Computed values

r2SCAN+rVV10 run on C26H30N8O6S2 in P-1 finished: VB1–VB2 splitting = 0.01 eV
r2SCAN+rVV10 run on CsSmSiS4 in P212121 finished: C44 = 12.0 GPa, C55 = 7.6 GPa, C66 = 15.8 GPa
r²SCAN run on CaAg7Al5 in Imm2 finished: width of the energy range where the principal components of Re ε differ in sign = 0.00 eV, mean imaginary part of the interband dielectric function from 800 to 2500 nm = 53
r²SCAN run on SnZn2SrGe in No. 107 finished: average Bader charge of Sr = 1.40 e, average Bader charge of Zn = 0.03 e, average Bader charge of Sn = -0.64 e, average Bader charge of Ge = -0.83 e
r2SCAN shifted to the HSE06 gap run on Na3Tl(TeO3)2 in P-3 finished: refractive index for 589 nm light polarised normal to the c axis = 2.03, index of refraction for c-polarized light (589 nm) = 1.89
r2SCAN+rVV10 shifted to the HSE06 gap run on InLiRb2As2 in No. 72 finished: refractive index at 589 nm for light polarized along a = 3.13, refractive index at 589 nm for light polarized along b = 3.16, index of refraction for c-polarized light (589 nm) = 3.31
r2SCAN+rVV10 run on FrCaPS4 in P21/m finished: m_h* along b = 0.70 m_e, hole effective mass along a = 3.3 m_e, hole effective mass m_h* normal to the (001) plane = 34 m_e
HSE06 run on germanium selenide in No. 166 finished: computed smallest direct band-gap energy E_g,dir = 0.40 eV, computed energy gap including spin-orbit interaction = 0.22 eV, computed minimum direct band gap with spin-orbit coupling = 0.38 eV; vs experimental value: GeSe (Pnma): smallest direct gap = 1.15 eV (single crystal, room-temperature absorption); GeSe (orthorhombic, Pnma): band gap = 1.16 eV
r2SCAN+rVV10 run on C10H19N2O5P in P-1 finished: EFG tensor eigenvalue V_zz for P = -3.19 ×10²¹ V/m², quadrupole asymmetry parameter for phosphorus = 0.62
r2SCAN+rVV10 run on GaAgAt4 in No. 82 finished: avg. Bader vol. (Ag) = 26.4 Å³, avg. Bader vol. (Ga) = 17.6 Å³, avg. Bader vol. (At) = 50.8 Å³
r²SCAN run on Ba6NiAg in P-31c finished: occupation n_5p per Ba atom = 6.0, band center ε_5p − E_F of occupied Ba states = -14.55 eV, occupation n_3d per Ni atom = 9.2, band center ε_3d − E_F of occupied Ni states = -1.50 eV, occupation n_4d per Ag atom = 9.9, band center ε_4d − E_F of occupied Ag states = -5.09 eV
r²SCAN run on Al7CuLa2 in No. 99 finished: bare conduction-electron plasma energy E_p = 2.88 eV, smallest eigenvalue of the unscreened plasma frequency tensor = 2.57 eV, energy of the lowest-lying plasmon = 13.64 eV, plasmonic FOM (−Re ε/Im ε) at 633 nm = 0.11, opaque-surface solar absorptance α_sol = 37 %, T_lum (film thickness 10 nm) = 17 %